Calculated properties

With r²SCAN+D3(BJ), we obtain for InS (space group P63/mmc) a volume of 26 Å³ per atom. In the lab, InS (Pnnm) shows a volume of 23.29 Å³/atom (diffraction).

With PBE+D3(BJ), we obtain for NbMoReWS8 (space group Pmm2) (+2% biaxial strain in the (010) plane) a volume of 18 Å³ per atom.

Calculations on GaAlAsSb (space group P3m1) with DFT-PBEsol yield a volume of 26 Å³ per atom.

Calculations on Ba2ZrPbO6 (space group Fm-3m) (-2% biaxial strain in the (111) plane) with DFT-PBE yield a volume of 16 Å³ per atom.

With PET-OMAD-S (machine-learned potential), we obtain for TaVS5 (space group P2/m) (at 2 GPa) a volume of 19 Å³ per atom.

With GFN1-xTB (tight binding), we obtain for 4H hexagonal Ag (started as P63/mmc) a volume of 19 Å³ per atom. Experimentally, Ag (P63/mmc) has a volume of 18.04 Å³/atom (diffraction).

With MACE-MPA-0 (machine-learned potential), we obtain for Al2B3N5 (space group Cm) a volume of 9 Å³ per atom.

Calculations on Ta2CrN3 (space group P-62m) (at 6 GPa) with LAK yield a volume of 11 Å³ per atom.